First-principles data

Task: estimate the HSE06@PBE result for cubic lanthanum aluminum oxide (+1.12% shear strain between [001] and [110]).
Answer: theoretical band gap 5.1 eV
Measurements on unstrained LaAlO3 (perovskite) find a band gap of 5.6 eV (d-state bandgap).

Q: What does HSE03 give for a 2D sheet of Bi1 S1 Sb1 Te2?
A: The theoretical band gap is 1.6 eV.

Task: estimate the HSE06@PBE result for trigonal Mg5 Te6 Zn1 (P31m).
Answer: theoretical band gap 3.0 eV

Q: What does r²SCAN give for MgGeN2 (R3m) (-0.8% biaxial strain in the (0001) plane)?
A: The theoretical band gap is 0.7 eV.
In experiments on MgGeN2 (Pna21), the band gap is 4.28 eV (film, optical transmittance).

Task: estimate the B3LYP result for zincblende boron monophosphide (F$\bar{4}$3m) (+3% biaxial strain in the (001) plane).
Answer: theoretical band gap 2.1 eV
In the lab, unstrained BP (F-43m) shows a band gap of 2.0 eV (300 K).

Q: What does HSE06@PBE give for trigonal S1 Se1 Zn2 (P3m1)?
A: The theoretical band gap is 2.3 eV.

Q: What does PBE give for rhombohedral Ge2 Si9 Sn3 (R3m)?
A: The theoretical band gap is 0.0 eV.

Q: What does HSE06 give for monoclinic O4 Si1 Sn1 (P2) (+1.6% biaxial strain in the (100) plane)?
A: The theoretical band gap is 4.0 eV.

Task: estimate the GW (G₀W₀@PBE) result for MgSiN2 (R3m).
Answer: theoretical band gap 3.0 eV
In experiments on MgSiN2 (Pna21), the band gap is 5.6 eV (X-ray emission and absorption).

Task: estimate the PBE result for orthorhombic barium titanium oxide (C222$_{1}$).
Answer: theoretical band gap 2.2 eV
When BaTiO3 (tetragonal, P4mm) is measured, the band gap is 3.2 eV (approximate).

Task: estimate the LDA result for HfMoSe4 (P2/m) (on the lattice of HfVSe4).
Answer: theoretical band gap 0.0 eV

Task: estimate the HSE06@PBE result for cubic perovskite BZO.
Answer: theoretical band gap 5.0 eV
In experiments on it, the band gap is 5.3 eV (cubic perovskite).

Q: What does LAK give for tetragonal Br3 Mg2 P1 Pb1 (P4/mmm)?
A: The theoretical band gap is 0.0 eV.

Task: estimate the r²SCAN result for rhombohedral C1 Ge1 Ta2 (R$\bar{3}$m) (on the lattice of Ta2CSi).
Answer: theoretical band gap 0.0 eV

Q: What does rev-vdW-DF2 give for a 2D sheet of Ge1 Se1 Sn1 Te1?
A: The theoretical band gap is 0.5 eV.

Task: estimate the LDA result for tetragonal rhodium(IV) oxide (P4$_{2}$/mnm) (+2.25% uniaxial strain along [110], other dimensions held).
Answer: theoretical band gap 0.0 eV

Task: estimate the PBE+rVV10L result for trigonal Ga1 Ge2 Sb1 Te5 (P3m1) (+1% biaxial strain in the (0001) plane).
Answer: theoretical band gap 0.0 eV

Task: estimate the WC result for BaMnO3 (P63mc) (+1.5% biaxial strain in the (0001) plane, other dimensions held) (remark: doubtful: the gap is so narrow that the bands may be crossed or inverted).
Answer: theoretical band gap 0.1 eV

Q: What does PBE give for Si2GeO6 (C2) (-2% biaxial strain in the (001) plane)?
A: The theoretical band gap is 4.6 eV.

Q: What does GW (G₀W₀@PBEsol) give for SnSSe (C2/m) (-2% uniaxial strain along [010])?
A: The theoretical band gap is 1.1 eV.
As measured, SnSSe (alloy, P-3m1) has a band gap of 1.59 eV (nanostructure, diffuse reflectance).

Task: estimate the mBJ result for tetragonal Al2 O6 Pb1 Ti1 (P4/mmm).
Answer: theoretical band gap 0.9 eV

Q: What does HSE06@PBE give for rhombohedral Li1 Na1 Nb2 O6 (R3)?
A: The theoretical band gap is 6.0 eV.

Q: What does PBE give for orthorhombic Ag1 Mo1 (Cmmm) (+1.2% uniaxial strain along [100])?
A: The theoretical band gap is 0.0 eV.

Task: estimate the PBE result for chalcopyrite beryllium silicon nitride (+2.4% uniaxial strain along [001], other dimensions held).
Answer: theoretical band gap 3.6 eV